Simulation summary

compound & symmetry & system & method & remark & result & experiment \\
\hline
trigonal La$_{3}$GdO$_{6}$ & P3m1, No. 156 & - & MACE-MPA-0 (machine-learned potential) & - & bulk modulus 113 GPa & - \\
β-AlCo & - & - & PBE & - & density of states within about 0.2 eV of the Fermi level 0.430 states/eV per atom; shear modulus (Hill average) 109.7 GPa; Young's modulus (Hill average) 273.6 GPa; elastic constant C12 129.7 GPa; elastic constant C44 141.1 GPa; Poisson's ratio (Hill average) 0.247 & Young's modulus = 294 GPa (B2) \\
tetragonal TiNiSi$_{2}$ & P4/mmm, No. 123 & [001] axis strained by +2.4%, remaining dimensions unchanged & PBEsol & - & mean distance to the nearest neighbour 2.603 Å; shortest distance from Ni to its first shell of neighbours 2.603 Å; longest distance from Ni to its first shell of neighbours 2.670 Å & - \\
tetragonal thallium monotelluride (TlTe) & I4/mcm, No. 140 & +2% (100) biaxial strain & MACE-MPA-0 (machine-learned potential) & - & energy relative to the unstrained cell 2.839 meV/atom; mean in-plane stress, positive in tension 0.613 GPa & - \\
W2SeTe3 & Pm & - & r²SCAN+D3(BJ) & - & shortest distance from Se to its first shell of neighbours 2.524 Å; longest distance from Se to its first shell of neighbours 2.705 Å & - \\
α-Ga4GeO8 & C2/m & - & PBE+D3 & - & hole mass (harmonic mean over directions) 3.126 m_e & - \\
ZrC2 & I41/amd & - & revTPSS & - & density of states within about 0.2 eV of the Fermi level 0.597 states/eV per atom & - \\
rhombohedral perovskite BiAlO$_{3}$ & - & - & PET-OMAD-S (machine-learned potential) & - & volume 11 Å³/atom & - \\
hexagonal Sc$_{2}$LuAlO$_{6}$ & P-6m2, No. 187 & pressurized to 16 GPa & PW91 & - & computed smallest direct gap 3.692 eV & - \\
trigonal ordered Sc$_{0.5}$Ga$_{0.5}$N & P3m1, No. 156 & with the lattice vectors of ScAlN$_{2}$ & r2SCAN & - & hole mass (harmonic mean over directions) 2.304 m_e & - \\
rhombohedral InAg$_{3}$O$_{2}$ & R-3m, No. 166 & - & r²SCAN+D3(BJ)-ATM & - & lowest optical phonon at the zone centre (negative if imaginary) 39.56 cm⁻¹ & - \\
Li2TaNbO6 & R3 & - & PBEsol & - & lattice constant a 5.138 Å; lattice constant c 13.79 Å; density 6.062 g/cm³; mean distance to the nearest neighbour 1.932 Å; shortest distance from Li to its first shell of neighbours 2.035 Å; longest distance from Li to its first shell of neighbours 2.277 Å & - \\
triclinic Zn$_{4}$ZrGeSi$_{2}$N$_{8}$ & P1, No. 1 & - & vdW-DF-cx & - & volume 11 Å³/atom & - \\
Y3ScRh4 & Im-3m & - & PBE & - & bulk modulus 115 GPa & - \\
trigonal TaMoSe$_{3}$Te & P3m1, No. 156 & - & rVV10 & - & volume 23 Å³/atom & - \\
tetragonal Rb$_{2}$Zr$_{2}$O$_{5}$ & P4/mmm, No. 123 & - & r2SCAN & - & computed smallest direct gap 2.258 eV & - \\
rhombohedral Sc$_{2}$H$_{3}$Br$_{3}$ & R32, No. 155 & - & SevenNet-0+D3(BJ) (machine-learned potential) & - & bulk modulus 74 GPa & - \\
orthorhombic Sr$_{2}$OBr$_{2}$ & Cmmm, No. 65 & - & r2SCAN & - & electron effective mass 0.46 m_e & - \\
h-boron nitride & - & - & LDA & - & formation energy -1.5 eV/atom & formation enthalpy = -254.4 kJ/mol, or -1.318 eV/atom (hexagonal, 298 K) \\
trigonal IrNi$_{2}$Si$_{6}$ & P-3m1, No. 164 & - & PBE & doubtful & density of states within about 0.2 eV of the Fermi level 0.276 states/eV per atom & - \\
rhombohedral antimony telluride (Sb$_{2}$Te$_{3}$) & R-3m, No. 166 & pressurized to 6 GPa & PBE+D4 & without LO-TO splitting & highest zone-center phonon 183 cm-1 & Sb2Te3 (rhombohedral, R-3m) at ambient pressure: highest zone-centre phonon = 165 cm⁻¹ (Raman spectroscopy) \\
MnCl2 & P-3m1 & - & rev-vdW-DF2 & not the ground state & formation energy -1.2 eV/atom & MnCl2 (hexagonal, R-3m): formation enthalpy = -481.3 kJ/mol \\
trigonal HfTi$_{3}$AlN$_{3}$ & P-3m1, No. 164 & uniaxial strain ε = -0.5% along [0001] & PBE & - & energy relative to the unstrained cell 0.282 meV/atom; uniaxial stress, positive in tension -1.534 GPa & - \\
L12 Fe$_{3}$Pd & - & - & PBEsol & - & magnetic moment 2.1 μB/atom & - \\
cubic vanadium carbide (VC) & Fm-3m, No. 225 & with the lattice vectors of TaC & PBE & - & computed band gap 0.0 eV & unstrained VC (NaCl type, Fm-3m): band gap = 0 eV (a metal, no gap) \\
trigonal Li$_{13}$Ge$_{5}$ & P-3m1, No. 164 & - & PBEsol & - & formation energy -0.4 eV/atom & - \\
TaZn2 & Cmmm & - & MACE-MPA-0 (machine-learned potential) & - & formation energy 0.0 eV/atom & - \\
orthorhombic PdCo$_{3}$ & Cmmm, No. 65 & - & MACE-MPA-0 (machine-learned potential) & - & bulk modulus 185 GPa & - \\
InS & - & sheet, -1% biaxial strain in its plane & rSCAN & - & ionization potential 6.0 eV & - \\
NbWO4 & P21/c & - & PET-OMAD-S (machine-learned potential) & - & volume 10 Å³/atom & - \\
cubic SrTiO3 & Pm-3m & +2% biaxial strain in the (111) plane, other dimensions held & RPBE & - & energy relative to the unstrained cell 11.37 meV/atom; mean in-plane stress, positive in tension 6.891 GPa & - \\
rhombohedral SrMgS$_{2}$ & R-3m, No. 166 & - & PBE & - & computed smallest direct gap 2.933 eV & - \\